| formula | symmetry | system | observed | functional | remark | result |
|---|---|---|---|---|---|---|
| Cd2Hg2S2SeTe | Pm | +1% strain applied along the [010] axis | - | Stillinger-Weber (force field) | - | strain energy per atom 0.541 meV per atom; stress along the uniaxial loading direction (positive for tension) 0.591 GPa |
| LiGeF3 | R3m | - | - | PBEsol | - | lowest Γ-point phonon frequency excluding acoustic modes (imaginary reported as negative) 128.5 cm^-1; average lattice thermal conductivity at 300 K 1.922 W m-1 K-1; κ_L perpendicular to c at 300 K 2.125 W m-1 K-1; κ_ph ∥ c at 300 K 1.517 W m-1 K-1; orientation-averaged phonon thermal conductivity at 300 K for isotopically pure material 1.930 W m-1 K-1 |
| CaCrOTe | Pmn21 | - | - | r2SCAN | - | average DOS within approximately ±0.4 eV of the Fermi level 0.288 states/eV per atom; spin polarisation in the vicinity of the Fermi level -15.88 %; maximum site-projected spin moment 3.063 μB |
| Bi4O7 | P-1 | (100) plane strained biaxially by +1.5% | - | PBEsol | doubtful | static dielectric constant 41.1 |
| Cu2LaLuO2Se2 | P4mm | -1.6% strain applied along the [100] axis | - | PBEsol | - | strain energy per atom 1.907 meV per atom; stress along the uniaxial loading direction (positive for tension) -2.325 GPa |
| Mg2YRu2 | I4/mmm | - | - | SevenNet-0 (machine-learned potential) | - | bulk modulus K 94 GPa |
| Ir2NbRh | P4/mmm | in the NbRhCo2 lattice | - | PBEsol | - | computed band gap 0.00 eV |
| Br3ClH3I2Na3 | Cm | - | - | PBEsol+D3 | doubtful: it includes the strain energy of another functional's geometry | formation energy -1.01 eV/atom |
| CaRu2Si2Y | P4mm | - | - | PET-OMat-S (machine-learned potential) | without LO-TO splitting | top zone-centre optical mode 352 cm^-1 |
| S4Se2Sn2Zr | P3m1 | under an applied pressure of 3 GPa | - | HSE06+D3(BJ) | - | lowest Γ-point phonon frequency excluding acoustic modes (imaginary reported as negative) 35.75 cm^-1 |
| B2Ga2In3N7 | R3m | - | - | PET-OMAD-S (machine-learned potential) | without LO-TO splitting | top zone-centre optical mode 1204 cm^-1 |
| cristobalite-type GeO2 | P41212 | -1.5% (100) biaxial strain, out-of-plane dimension fixed | - | MACE-MPA-0 (machine-learned potential) | - | strain energy per atom 1.115 meV per atom; half-trace of the in-plane stress tensor (compression negative) -0.773 GPa |
| LuYTl2Te3S | Pm | on the lattice of LaYTl2Te3S | - | PBEsol | doubtful | static dielectric constant 23.0 |
| C3NbSiW | P3m1 | - | - | PBEsol | - | average DOS within approximately ±0.2 eV of the Fermi level 0.437 states/eV per atom; shear modulus (VRH average) 81.12 GPa; Young's modulus (Voigt–Reuss–Hill average) 217.4 GPa; single-crystal elastic constant C11 371.5 GPa; single-crystal elastic constant C12 132.6 GPa; single-crystal elastic constant C13 150.8 GPa |
| IrMgPtTi | I-4m2 | - | - | AM05 | doubtful: it includes the strain energy of another functional's geometry | formation energy -0.75 eV/atom |
| AtBr3Hf4N4 | Fmm2 | - | - | rVV10 | - | bulk modulus K 44 GPa |
| OsP4Si4 | P1 | uniaxial strain ∥ [010]: +3%, transverse dimensions constant | - | r2SCAN | - | static dielectric constant 16.3 |
| MoPt | Pmma | - | - | PBEsol | - | atomic volume 14.9 Å^3/atom |
| AgTi3 | P63/mmc | - | - | PBEsol | - | average DOS within approximately ±0.4 eV of the Fermi level 1.527 states/eV per atom; highest Γ-point phonon frequency of the simulation cell 261.5 cm^-1 |
| Mo3Ta2NbC6 | P-3m1 | - | - | r2SCAN | - | atomic volume 10.8 Å^3/atom |
| Se6Sn2Ti | C2/m | -1.2% strain applied along the [010] axis | - | r2SCAN+D3(BJ) | - | maximum distance from Se to its first-shell neighbors 2.747 Å; average strain perpendicular to the loading direction 0.357 % |
| AlAs3BiGa | C2221 | - | - | MACE-MPA-0 (machine-learned potential) | without LO-TO splitting | top zone-centre optical mode 296 cm^-1 |
| As4Ge2K3Rb | Cm | +2% strain applied along the [100] axis | - | r2SCAN | - | lowest Γ-point phonon frequency excluding acoustic modes (imaginary reported as negative) 60.24 cm^-1 |
| BaNiLiGa | R3m | - | - | r2SCAN | without LO-TO splitting | top zone-centre optical mode 403 cm^-1 |
| Ti2TaCu6 | P6/mmm | - | - | PBEsol | - | atomic volume 13.0 Å^3/atom |
| Y2RhAuAl4 | Amm2 | - | - | LDA | - | average DOS within approximately ±0.2 eV of the Fermi level 0.437 states/eV per atom |
| CuO6Sr4Zn | C2/m | - | - | TASK | - | magnetic moment 0.08 μB per atom |
| AlBTa2 | P63/mmc | - | - | HSE06 | - | average DOS within approximately ±0.2 eV of the Fermi level 0.209 states/eV per atom |
| beta-Ga2O3 | - | +1% strain applied along the [010] axis | Ga2O3 (monoclinic beta, C2/m): a = 12.219, b = 3.04, c = 5.805 Å (ceramic, powder XRD, on the paper's own axes); unstrained Ga2O3 (beta, C2/m): density 5.88 g/cm³ | r2SCAN | - | unit cell dimension a 12.19 Å; b-axis length 3.069 Å; c-axis lattice parameter 5.809 Å; density ρ 5.900 g/cm³; mean distance to the closest neighbouring atom 1.862 Å; minimum first-shell distance around O 1.834 Å |
| GdNbO4 | P2/c | - | - | optB86b-vdW+U | - | magnetic moment 1.17 μB per atom |
| Ba3Lu2O7 | I4/mmm | (110) plane strained biaxially by -1% | - | MACE-MPA-0 (machine-learned potential) | - | atomic volume 17.1 Å^3/atom |
| Hg3S4Se2Zn3 | P3m1 | - | - | Stillinger-Weber (force field) | - | bulk modulus K 74 GPa |